At the GGA-PBEsol level, CsKZn2P2 (P-3m1) shows a theoretical band gap of 0.55 eV.
According to r2SCAN+D3(BJ), trigonal HfTa$_{2}$S$_{2}$Se$_{4}$ (No. 156) (biaxially strained by +4.5% in the (0001) plane) has an electronic density of states near the Fermi level (within about 0.2 eV) of 0.640 states/eV per atom, a strain energy of 57.11 meV atom⁻¹ and an average in-plane normal stress (+ tensile, − compressive) of 8.357 GPa.
At the GGA-PBEsol level, MoWO5 (Amm2) shows a ΔH$_{f}$ of -2.09 eV atom⁻¹.
According to GGA-PBEsol, V3PtB4 (Pmmm) has an average volume per atom of 9.3 Å^3/atom.
At the r²SCAN level, SnGe5 (Cm) (at 1 GPa) (remark: doubtful: the cell may not be fully relaxed) shows a change in cell volume of -1.678 %.
According to TM, CrNi3 (Pmmm) (remark: doubtful) has a ΔH$_{f}$ of 0.04 eV atom⁻¹.
According to HSEsol, Hf3ZrBi2As2 (P3m1) has an electronic density of states near the Fermi level (within about 0.2 eV) of 0.189 states/eV per atom.
At the SCAN level, KRbCd2Sb2Cl12 (C2) shows a theoretical band gap of 3.74 eV.
According to DFT-LDA, rhombohedral NiPd$_{3}$Te$_{6}$ (No. 160) has an electronic density of states near the Fermi level (within about 0.2 eV) of 0.437 states/eV per atom.
According to SCAN, rhombohedral Sc$_{2}$AsSb (No. 166) (biaxially strained by +1.5% in the (10-10) plane) has an electronic density of states near the Fermi level (within about 0.2 eV) of 0.166 states/eV per atom and an avg. Fermi velocity v$_{F}$ of 6.482 10⁵ m/s.
At the HSE level, C15 PuNi$_{2}$ (remark: doubtful) shows an average volume per atom of 15.4 Å^3/atom. In experiments on it, the volume is 15.29 Å³/atom (diffraction).
At the r2SCAN+SOC level, Heusler TiCu$_{2}$Al shows an electronic density of states near the Fermi level (within about 0.2 eV) of 0.391 states/eV per atom.
According to DFT-LDA, trigonal Al$_{6}$NP$_{4}$As (No. 156) (remark: doubtful: it includes the strain energy of another functional's geometry) has a ΔH$_{f}$ of -0.57 eV atom⁻¹.
According to DFT-LDA, tetragonal FeRh$_{3}$Al$_{2}$ (No. 123) (biaxially strained by -0.8% in the (001) plane) has a strain energy of 1.345 meV atom⁻¹ and an average in-plane normal stress (+ tensile, − compressive) of -2.245 GPa.
According to r2SCAN+D3(BJ), orthorhombic CuO$_{2}$F (No. 20) (remark: doubtful) has a lattice parameter a of 5.690 Å.
According to GGA-PBEsol, monoclinic MnOsSi$_{2}$ (No. 4) (under 6 GPa pressure) has a lattice parameter a of 4.566 Å, a lattice parameter b of 4.599 Å, a lattice parameter c of 4.564 Å, a theoretical density of 10.44 g/cm3, a nearest-neighbor distance averaged over all atoms of 2.308 Å and a minimum distance from Os to its nearest neighbors of 2.360 Å.